Simulation summary

[AM05] Ti₂AlC MAX phase: bulk modulus = 147 GPa; vs observed: bulk modulus = 144 GPa (polycrystal, ultrasonic speeds of sound)
[r²SCAN] lithium metagermanate (Li₂GeO₃) (Cmc2₁): elastic stiffness coefficient c44 = 55.4 GPa, elastic stiffness coefficient c66 = 38.0 GPa
[HSE] CsCl-type LuPd: magnetization M = 0.00 Bohr magnetons per atom
[vdW-DF2] magnesium indium sulfide (MgIn₂S₄) (Imma): E_form = -0.92 eV per atom
[r2SCANh] KAg2SbS3 (P-1), on the r2SCAN structure: calculated bandgap energy = 2.58 eV
[BLYP] demicheleite-(I) (bismuth sulfoiodide) (Pnma) (remark: it relaxed far from the starting structure): V/N = 50.9 A^3/atom; vs observed: volume = 29.62 Å³/atom (diffraction)
[PBE+D3] L12 Zr₃Al: E_form = -0.32 eV per atom
[CAM-B3LYP] La₃CuO₂S₃ (Pnma), at the r2SCAN geometry: calculated direct gap E_g^dir = 4.66 eV
[vdW-DF2] antifluorite rubidium sulfide: E_form = -1.21 eV per atom; vs observed: formation enthalpy = -354 kJ/mol (cubic, 298 K)
[GGA-PBEsol] zinc-blende ZnS (F-43m): V/N = 19.2 A^3/atom; vs observed: volume = 20.51 Å³/atom (diffraction)
[vdW-DF3-opt2] monoclinic lanthanum dititanate: lattice parameter a = 7.781 angstrom, cell parameter along the b axis = 5.542 angstrom, unit cell dimension c = 13.033 angstrom, lattice angle β = 98.62 degrees; vs observed: a = 7.809, b = 5.546, c = 13.014 Å (powder diffraction, on the paper's own axes)
[SCAN] Ba₂YInSe₅ (Cmc2₁): E_form = -1.89 eV per atom
[r2SCAN with independent particles and HSE06's gap, where absorption reaches 1 per μm] santarosaite (copper metaborate), at the r2SCAN geometry: calculated optical gap = 3.87 eV; vs observed: optical gap = 3.8 eV (onset of charge-transfer absorption; weaker crystal-field absorption at 1.35-2.5 eV)
[r²SCAN] Cs₂CuNbSe₄ (Fddd): energy required to separate the solid into free neutral atoms = 3.90 eV per atom
[revTPSS] rock-salt PbSe (Fm-3m): V/N = 29.1 A^3/atom; vs observed: volume = 28.71 Å³/atom (diffraction)
[rev-vdW-DF2] olivine-type Tm₂ZnS₄: V/N = 23.0 A^3/atom; vs observed: volume = 23.21 Å³/atom (diffraction)
[PBE+D3] perovskite neodymium gallate: ω_max(Γ) with LO-TO splitting = 657 cm⁻¹
[MS2] Ti₂InC MAX phase: shear modulus (isotropic average) = 108 GPa, isotropic Young's modulus = 258 GPa, isotropic Poisson's ratio = 0.196, elastic stiffness coefficient c11 = 310 GPa, elastic stiffness coefficient c12 = 71.5 GPa, elastic stiffness coefficient c13 = 60.9 GPa
[PBE+U] zircon-type ytterbium orthovanadate: lattice parameter a = 7.143 angstrom, unit cell dimension c = 6.302 angstrom; vs observed: a = 7.043, c = 6.247 Å (powder)
[r²SCAN] 211 MAX phase chromium aluminum carbide: spin contribution to the C magnetic moment = 0.10 μB
[rVV10] iron chromite (FeCr₂O₄) (Fd-3m): magnetization M = 0.14 Bohr magnetons per atom; vs observed: saturation moment per atom = 0.1143 μB (powder)
[HSEsol] Bi₂Ge₃O₉ (P6₃/m): lattice parameter a = 6.943 angstrom, unit cell dimension c = 9.860 angstrom; vs observed: a = 7.006, c = 9.786 Å (diffraction)
[AM05] iridium disulfide (IrS₂) (Pnma): calculated direct gap E_g^dir = 0.65 eV; vs observed: optical gap = 0.9 eV (298 K)
[r²SCAN] trigonal cesium antimony chloride (P321): V/N = 34.0 A^3/atom; vs observed: volume = 33.68 Å³/atom (diffraction)
[revPBE+D3] stephanite (Ag₅SbS₄): V/N = 19.4 A^3/atom; vs observed: volume = 20.80 Å³/atom (diffraction)
[r2SCAN+rVV10] HfB₂O₅ (P2₁/c): lattice parameter a = 4.372 angstrom, cell parameter along the b axis = 6.895 angstrom, unit cell dimension c = 8.950 angstrom, lattice angle β = 90.80 degrees; vs observed: a = 4.385, b = 6.906, c = 8.976 Å (X-ray diffraction, on the paper's own axes)
[SCAN] B20 RuGe (P213): lattice parameter a = 4.829 angstrom; vs observed: a = 4.85 Å (cubic)
[revTPSS] Fe₄O₅ (Cmcm): magnetization M = 0.47 Bohr magnetons per atom
[r2SCANh] SrMn₂As₂ (P-3m1): calculated bandgap energy = 1.11 eV
[HSE06+D3] EuVO4 (I41/amd): calculated direct gap E_g^dir = 3.60 eV
[HSE06+D3] Ca2Ta2O7 (C2): calculated bandgap energy = 5.00 eV
[HSE] CsCl-type CsI (Pm-3m): shear modulus (isotropic average) = 5.86 GPa, isotropic Young's modulus = 14.7 GPa, isotropic Poisson's ratio = 0.258, elastic stiffness coefficient c11 = 21.9 GPa, elastic stiffness coefficient c12 = 4.2 GPa, elastic stiffness coefficient c13 = 4.2 GPa; vs observed: shear modulus = 7.24 GPa (CsCl type, 298 K, Hill average of measured single-crystal constants, ultrasonic pulse), Young's modulus = 18 GPa (cubic, 293 K, polycrystal average from single-crystal data), Poisson's ratio = 0.256 (CsCl type, 300 K, Hill average of measured single-crystal constants, ultrasonic pulse), C11 = 24.5 GPa (CsCl structure, single crystal, 298 K, adiabatic, ultrasonic), C12 = 6.59 GPa (CsCl type, single crystal, 286 K, adiabatic)